crystal	space group	method	bulk modulus B0 [GPa]	experimental value
L12 YPt3	Pm-3m	GGA-PBEsol	196	-
B1 MgO	-	GGA-PBE	150	bulk modulus 164 GPa